Calculated properties

compound & symmetry & lab value & functional & remark & atomic volume [A^3/atom] \\
\hline
orthoferrite FeYbO$_{3}$ & - & volume 11.01 Å³/atom (diffraction) & B3LYP & - & 11.3 \\
TiB & Pnma & volume 10.67 Å³/atom (diffraction) & r²SCAN & - & 10.7 \\
OsGe$_{2}$ (osmium germanide) & C2/m, no. 12 & - & revPBE+D3 & - & 15.4 \\
hexagonal GaPtMn & P6$_{3}$/mmc, no. 194 & volume 15.08 Å³/atom (diffraction) & revPBE+D3 & - & 14.3 \\
Zr$_{2}$Ga intermetallic & I4/mcm, no. 140 & volume 20.39 Å³/atom (diffraction) & revPBE+D3 & - & 19.4 \\
Pb$_{2}$NbO$_{8}$Se$_{2}$Cl & P2$_{1}$, no. 4 & volume 16.40 Å³/atom (293 K, diffraction) & rVV10 & - & 16.8 \\
ErPdSb & F-43m & - & GGA-PBE & - & 23.6 \\
FeNdO$_{3}$ perovskite & - & volume 11.82 Å³/atom (293 K, diffraction) & GGA-PBE & - & 12.1 \\
TlInP2Se6 & P-1 & volume 26.06 Å³/atom (175 K, diffraction) & vdW-DF2 & - & 30.6 \\
marcasite-type CrSb$_{2}$ & - & volume 22.59 Å³/atom (diffraction) & r²SCANh & - & 23.6 \\
KZn4(BO3)3 & P2/c & volume 12.70 Å³/atom (diffraction) & revTPSS & - & 13.1 \\
tetragonal Zn$_{3}$P$_{2}$ & - & volume 18.59 Å³/atom (diffraction) & PBE0 & - & 18.6 \\
PbCsI$_{2}$Br & Pnma, no. 62 & PbCsI2Br (P21/m): volume 48.16 Å³/atom (295 K, diffraction) & HSEsol & - & 44.0 \\
α-Mg$_{3}$Sb$_{2}$ & - & volume 26.18 Å³/atom (diffraction) & r²SCAN & - & 26.1 \\
LuCd$_{4}$O$_{10}$B$_{3}$ & Cm, no. 8 & volume 11.77 Å³/atom (293 K, diffraction) & BEEF-vdW & - & 12.3 \\
rock salt HfC & - & - & rev-vdW-DF2 & - & 12.4 \\
cubic perovskite KMnF3 & Pm-3m & volume 14.68 Å³/atom (240 K, diffraction) & GGA-PBE & - & 15.4 \\
B2 AgLa & - & volume 26.58 Å³/atom (diffraction) & PET-MAD (a learned potential that was trained on r²SCAN), at its own relaxed structure and not DFT's & - & 27.3 \\
spinel Ga$_{2}$ZnO$_{4}$ & - & - & RPBE & - & 11.1 \\
BiBa$_{6}$B$_{3}$S$_{12}$ & P2$_{1}$/c, no. 14 & volume 25.68 Å³/atom (293 K, diffraction) & BLYP & it relaxed far from the starting structure & 28.6 \\
GaGd$_{4}$SbS$_{9}$ & Aea2, no. 41 & volume 22.16 Å³/atom (293 K, diffraction) & RPBE & - & 23.8 \\
YCl$_{3}$ (yttrium chloride) & C2/m, no. 12 & volume 31.05 Å³/atom (diffraction) & GGA-PBEsol & - & 32.6 \\
Au$_{2}$HfAl intermetallic & Fm$\bar{3}$m, no. 225 & - & r²SCANh & - & 17.7 \\
Ca3Fe2Si3O12 & Ia-3d & volume 10.98 Å³/atom (350 K, diffraction) & B3LYP & - & 11.2 \\